{"compound": "CuBSeS", "space_group": "I212121", "method": "HSE", "calculated smallest direct gap [eV]": 2.58}
{"compound": "Cs2Ag2SnS4", "space_group": "P42/mcm, no. 132", "method": "r²SCAN", "calculated smallest direct gap [eV]": 1.92}
{"compound": "RbK3S4", "space_group": "C2, no. 5", "method": "HSE", "calculated smallest direct gap [eV]": 3.24}
{"compound": "BaCeN2", "space_group": "P4/nmm", "method": "r²SCAN", "calculated smallest direct gap [eV]": 1.24}
{"compound": "KLaF4", "space_group": "P4/mmm, no. 123", "method": "HSE", "calculated smallest direct gap [eV]": 9.37}
{"compound": "NiPdO4", "space_group": "P21/c, no. 14", "method": "HSE", "calculated smallest direct gap [eV]": 1.05}
{"compound": "Al2TeSe2", "space_group": "Cc, no. 9", "method": "HSE06+D3", "calculated smallest direct gap [eV]": 1.80, "density [g/cc]": 4.43, "signed distance to the hull of all other phases (positive above) [meV/atom]": 37}
{"compound": "BiPO4", "space_group": "Cmcm, no. 63", "method": "r²SCAN", "calculated smallest direct gap [eV]": 2.89}
{"compound": "scheelite-type HfGeO4", "method": "HSE", "calculated smallest direct gap [eV]": 6.31}
{"compound": "Cs4S7", "space_group": "P1, no. 1", "method": "HSE", "calculated smallest direct gap [eV]": 2.84}
{"compound": "NbOCl2", "space_group": "C2, no. 5", "method": "HSE", "calculated smallest direct gap [eV]": 1.93}
{"compound": "AsTeI", "space_group": "P63mc, no. 186", "method": "vdW-DF3-opt2", "calculated smallest direct gap [eV]": 1.03}
{"compound": "HgIn2S4", "space_group": "Pmm2, no. 25", "measured": "HgIn2S4 (Fd-3m): smallest direct gap 1.75 eV (optical reflection)", "method": "HSE", "calculated smallest direct gap [eV]": 1.41}
{"compound": "RbMgInF6", "space_group": "F-43m, no. 216", "method": "HSE", "calculated smallest direct gap [eV]": 7.62}
{"compound": "Ca2NF", "space_group": "I41/amd", "method": "HSE", "calculated smallest direct gap [eV]": 3.14}
{"compound": "CsPb2Cl5", "space_group": "Cmmm, no. 65", "method": "HSE", "calculated smallest direct gap [eV]": 3.17}